Computed values

SnPb3Ge2Si2 (Fmm2); LDA; calculated electronic band gap: 0.00 eV
Ta2W2Ge3Si5 (Pm, monoclinic), neutral V_{Ta} (next to 3 Ge and 7 Si), 24-atom cell, chemical potentials of the pure elements; PET-OMAD-S (machine-learned potential); formation energy E_f: 3.24 eV
In3GaAl3As7 (Cm, monoclinic); PBE+D3(BJ); calculated largest gap near E_F: 0.345 eV; calculated energy gap between occupied and unoccupied states: 0.345 eV
Cd5HgSe3Te3 (Cm), (010) surface, 13.4 Å film; PBEsol; electron affinity χ: 4.49 eV
MgCu2-type SrPt2, neutral V_{Sr}, supercell of 24 atoms, under platinum-rich conditions; MACE-MPA-0 (machine-learned potential); formation energy E_f: -0.41 eV
Y2O3, (100) film, about 11 Å thick, with Se for the outermost O; r²SCAN; electron affinity χ: 3.20 eV
Cs2LiVS4 (Fddd, orthorhombic); PBEsol; a-axis lattice constant: 5.829 Å; b-axis length: 13.64 Å; length of lattice vector c: 24.02 Å; ρ: 3.143 g/cm³; mean NN distance: 2.522 Å; min. internuclear distance: 2.148 Å; vs expt.: a = 5.832, b = 13.61, c = 24.177 Å (X-ray diffraction, on the paper's own axes)
K2TaNbO6 (Pm), P substituting for O (site 5 of 6), 8.33% P; PBEsol; a-axis lattice constant: 4.462 Å; b-axis length: 3.952 Å; length of lattice vector c: 7.919 Å; avg. dopant–NN distance (2 neighbors): 2.447 Å; volumetric strain based on volume per atom: 9.585 %